DFT results

Ba2YAsO6 [Fm-3m] was studied in PET-OMat-S (machine-learned potential), where its longitudinal acoustic velocity (polycrystalline average) equals 6.274 km/s, its transverse sound velocity vt of the polycrystalline aggregate equals 3.635 km/s and its θD^el equals 495.8 K. Within N12, rhombohedral ZnGePAs [No. 160] is found to have a ΔHf of -0.14 eV/atom. cubic Pt₄Mg₃In₅ [No. 215] was studied in MS-PBEl, where its volume equals 21.3 Å^3/atom. tetragonal TiIn₃ [No. 139] was studied in PET-OMAD-S (machine-learned potential), where its VRH shear modulus G equals 43.99 GPa, its polycrystalline Young's modulus (Hill) equals 112.0 GPa, its elastic stiffness constant C11 equals 133.4 GPa, its elastic stiffness constant C12 equals 80.53 GPa, its elastic stiffness constant C13 equals 41.69 GPa and its elastic stiffness constant C33 equals 147.0 GPa. Within DFT-LDA, tetragonal Ru₂CuAl [No. 99] is found to have a volume of 12.6 Å^3/atom. Within r2SCAN meta-GGA, tetragonal W₂GeSi₃ [No. 129] is found to have a basal-plane ρe-ph at 300 K of 15.67 μΩ-cm, a phonon resistivity ρph parallel to c at T = 300 K of 10.41 μΩ-cm, a dimensionless electron–phonon coupling λel-ph of 0.095 and a conduction-electron mean free path at 300 K of 39.58 nm. Within HSEsol, orthorhombic LaPd₂Pt₂Ag [No. 44] (on the lattice of SrPd2Pt2Ag) is found to have a density of electronic states g(E) within roughly 0.2 eV on either side of the Fermi level of 0.572 states/eV per atom. Within HSE06 hybrid DFT, tetragonal Ag₂Cu₂Sn [No. 107] is found to have a volume of 16.9 Å^3/atom. Within DFT (PBEsol), rhombohedral KIn₂Cu₃P₂ [No. 166] is found to have a volume of 19.3 Å^3/atom. Within SevenNet-0 (machine-learned potential), rhombohedral CuAl₄InO₈ [No. 160] is found to have a VRH shear modulus G of 74.88 GPa, a polycrystalline Young's modulus (Hill) of 197.7 GPa, an elastic stiffness constant C11 of 280.1 GPa, an elastic stiffness constant C12 of 123.9 GPa, an elastic stiffness constant C13 of 124.6 GPa and an elastic stiffness constant C33 of 351.2 GPa. rhombohedral TlSnBr₃ [No. 148] (on the lattice of TlSnCl3) was studied in r2SCAN0, where its calculated direct band gap equals 4.163 eV. orthorhombic Ir₂AgZn₄ [No. 65] was studied in SevenNet-l3i5 (machine-learned potential), where its incompressibility equals 141 GPa. tetragonal Nb₂TiAu₂ [No. 139] was studied in HSE06 hybrid DFT, where its density of electronic states g(E) within roughly 0.2 eV on either side of the Fermi level equals 0.715 states/eV per atom. monoclinic AlB₂N₃ [No. 8] was studied in DFT-LDA, where its volume equals 8.4 Å^3/atom. Within HSE06 hybrid DFT, orthorhombic MgCdHgSe₃ [No. 44] is found to have a calculated band gap Eg of 1.46 eV. orthorhombic LaCoO₃ [No. 74] was studied in HSE06 hybrid DFT (remark: doubtful), where its calculated band gap Eg equals 2.61 eV. In the lab, LaCoO3 (R-3c) shows a band gap of 0.3 eV (at an unstated temperature, by optical conductivity).